SevenNet-l3i5 (machine-learned potential) run on defect chalcopyrite cadmium selenogallate, (001) plane strained biaxially by -0.5% finished: average volume per atom = 27.1 Å3/atom [expt.: unstrained CdGa2Se4 (I-4): volume = 25.28 Å³/atom (diffraction)]
PBE run on orthorhombic CaSbI in Fmmm finished: average volume per atom = 34.1 Å3/atom
PBE run on monoclinic Ge6SSe2Te3 in C2/m finished: average volume per atom = 24.4 Å3/atom
PBE run on ScZnTlC2 in P-4m2, at 5 GPa finished: average volume per atom = 16.1 Å3/atom
Stillinger-Weber (force field) run on trigonal CdHgTe2 in P3m1, at 1.5 GPa finished: average volume per atom = 32.7 Å3/atom
PET-OMat-S (machine-learned potential) run on tetragonal Pr2MgSnO6 in P4/mmm, at 2.5 GPa finished: average volume per atom = 12.7 Å3/atom
PBEsol run on tetragonal Th2SbN2 in I4/mmm, (001) plane strained biaxially by -3% finished: average volume per atom = 21.2 Å3/atom [expt.: unstrained Th2SbN2 (I4/mmm): volume = 22.25 Å³/atom (diffraction)]
PET-OMAD-S (machine-learned potential) run on orthorhombic Ta3VO10 in Amm2, (001) plane strained biaxially by -0.8% finished: average volume per atom = 16.1 Å3/atom
PET-OMat-S+D3(BJ) (machine-learned potential) run on tetragonal Sc4InN5 in I4/m, (100) plane strained biaxially by -2.4% finished: average volume per atom = 11.1 Å3/atom
PBE+D3(BJ) run on trigonal NbSnSe4 in P-3m1 finished: average volume per atom = 23.1 Å3/atom
LDA run on tetragonal Ti2GaAl in P4/mmm, (001) plane strained biaxially by +1.5% finished: average volume per atom = 15.2 Å3/atom
rev-vdW-DF2 run on rhombohedral Sc2Ge3Te6 in R3m finished: average volume per atom = 28.5 Å3/atom